Computed values

[DFT-LDA] ScNi2Si2 (I4/mmm): density of states within about 0.2 eV of the Fermi level = 0.691 states/eV per atom
[GGA-PBEsol] cubic Laves phase Pt₂La: density of states within about 0.2 eV of the Fermi level = 0.368 states/eV per atom, Drude plasma energy (mean over directions) = 3.021 eV, resistivity times mean free path, ρλ (mean over directions) = 24.57 10⁻¹⁶ Ω m²
[PW91] CuNb (P6₃/mmc, hexagonal) (remark: doubtful): density of states within about 0.2 eV of the Fermi level = 0.673 states/eV per atom
[r2SCAN+SOC] hexagonal ReB₂: density of states within about 0.2 eV of the Fermi level = 0.203 states/eV per atom
[GGA-PBEsol] Cu3Au-type Ir₃Ta: density of states within about 0.2 eV of the Fermi level = 0.363 states/eV per atom, mean Fermi velocity = 6.155 10⁵ m/s, shear modulus (Hill average) = 228.0 GPa, Young's modulus (Hill average) = 564.1 GPa, elastic constant C11 = 584.3 GPa, elastic constant C12 = 244.0 GPa
[DFT-LDA] α-NiS (P6₃/mmc, hexagonal): density of states within about 0.2 eV of the Fermi level = 0.600 states/eV per atom
[GGA-PBEsol] rock-salt NbC (Fm-3m), +0.8% biaxial strain in the (111) plane: density of states within about 0.2 eV of the Fermi level = 0.363 states/eV per atom, mean Fermi velocity = 8.109 10⁵ m/s, Drude plasma energy (mean over directions) = 7.513 eV, Drude plasma energy (in the basal plane) = 7.476 eV, Drude plasma energy (along c) = 7.586 eV, resistivity times mean free path, ρλ (mean over directions) = 7.147 10⁻¹⁶ Ω m²
[optB86b-vdW] In₂PdNi₃ (P6̄m2, hexagonal): density of states within about 0.2 eV of the Fermi level = 0.868 states/eV per atom
[GGA-PBE] PtLi (P6̄m2, hexagonal) (remark: doubtful): density of states within about 0.2 eV of the Fermi level = 0.311 states/eV per atom
[r²SCAN] TiZrC (R3m, rhombohedral): density of states within about 0.2 eV of the Fermi level = 0.572 states/eV per atom, mean Fermi velocity = 3.240 10⁵ m/s
[GGA-PBE] Al₃Ti (Cmmm, orthorhombic): density of states within about 0.2 eV of the Fermi level = 0.550 states/eV per atom, mean Fermi velocity = 4.450 10⁵ m/s
[GGA-PBEsol] fluorite-type NiSi₂: density of states within about 0.2 eV of the Fermi level = 0.293 states/eV per atom, mean Fermi velocity = 6.607 10⁵ m/s, Drude plasma energy (mean over directions) = 5.545 eV, resistivity times mean free path, ρλ (mean over directions) = 12.84 10⁻¹⁶ Ω m² [observed: plasma energy = 4.6 eV (Drude fit to optical constants)]
[DFT-LDA] In₂Ca (P6₃/mmc, hexagonal): density of states within about 0.2 eV of the Fermi level = 0.151 states/eV per atom
[DFT-LDA] CsCl-type PdMg (Pm3̄m, cubic), +1% biaxial strain in the (001) plane: density of states within about 0.2 eV of the Fermi level = 0.372 states/eV per atom
[GGA-PBEsol] AgLu (Pm3̄m, cubic): density of states within about 0.2 eV of the Fermi level = 0.535 states/eV per atom, mean Fermi velocity = 6.231 10⁵ m/s, shear modulus (Hill average) = 36.53 GPa, Young's modulus (Hill average) = 95.79 GPa, elastic constant C11 = 119.1 GPa, elastic constant C12 = 67.23 GPa
[GGA-PBEsol] RbO2 (I4/mmm): density of states within about 0.2 eV of the Fermi level = 1.830 states/eV per atom, mean Fermi velocity = 1.092 10⁵ m/s, shear modulus (Hill average) = 7.64 GPa, Young's modulus (Hill average) = 20.82 GPa, elastic constant C11 = 36.87 GPa, elastic constant C12 = 27.69 GPa
[GGA-PBEsol] V₃S₂ (R32, rhombohedral): density of states within about 0.2 eV of the Fermi level = 1.156 states/eV per atom, shear modulus (Hill average) = 43.17 GPa, Young's modulus (Hill average) = 119.2 GPa, elastic constant C11 = 193.4 GPa, elastic constant C12 = 135.3 GPa, elastic constant C13 = 146.1 GPa
[vdW-DF-cx] NbTaN₂ (P4/mmm, tetragonal), on the lattice of TaNbC2: density of states within about 0.2 eV of the Fermi level = 0.501 states/eV per atom
[r²SCAN] PtSc (Pm3̄m, cubic), on the lattice of ScCu: density of states within about 0.2 eV of the Fermi level = 0.549 states/eV per atom, Drude plasma energy (mean over directions) = 7.645 eV, resistivity times mean free path, ρλ (mean over directions) = 7.267 10⁻¹⁶ Ω m²
[GGA-PBEsol] Mo₂TiNb (Fm3̄m, cubic): density of states within about 0.2 eV of the Fermi level = 1.075 states/eV per atom, mean Fermi velocity = 5.151 10⁵ m/s, Drude plasma energy (mean over directions) = 7.828 eV, resistivity times mean free path, ρλ (mean over directions) = 5.172 10⁻¹⁶ Ω m²
[GGA-PBE] CsCl-type AuMg, -2.4% uniaxial strain along [001]: density of states within about 0.2 eV of the Fermi level = 0.273 states/eV per atom, mean Fermi velocity = 13.12 10⁵ m/s, Drude plasma energy (mean over directions) = 8.859 eV, Drude plasma energy (in the basal plane) = 8.878 eV, Drude plasma energy (along c) = 8.820 eV, resistivity times mean free path, ρλ (mean over directions) = 8.651 10⁻¹⁶ Ω m²
[GGA-PBE] HfC (Fm-3m), on the lattice of TaC: density of states within about 0.2 eV of the Fermi level = 0.137 states/eV per atom
[r²SCAN] rock-salt TiN (Fm-3m), at 4.5 GPa: density of states within about 0.2 eV of the Fermi level = 0.401 states/eV per atom, mean Fermi velocity = 7.388 10⁵ m/s, Drude plasma energy (mean over directions) = 7.965 eV, resistivity times mean free path, ρλ (mean over directions) = 5.948 10⁻¹⁶ Ω m² [observed: TiN (Fm-3m) at ambient pressure: plasma energy = 7 eV]
[r²SCAN] delta-TiH₂ (Fm3̄m, cubic), at 6 GPa: density of states within about 0.2 eV of the Fermi level = 0.522 states/eV per atom, mean Fermi velocity = 2.057 10⁵ m/s, Drude plasma energy (mean over directions) = 3.095 eV, resistivity times mean free path, ρλ (mean over directions) = 10.44 10⁻¹⁶ Ω m²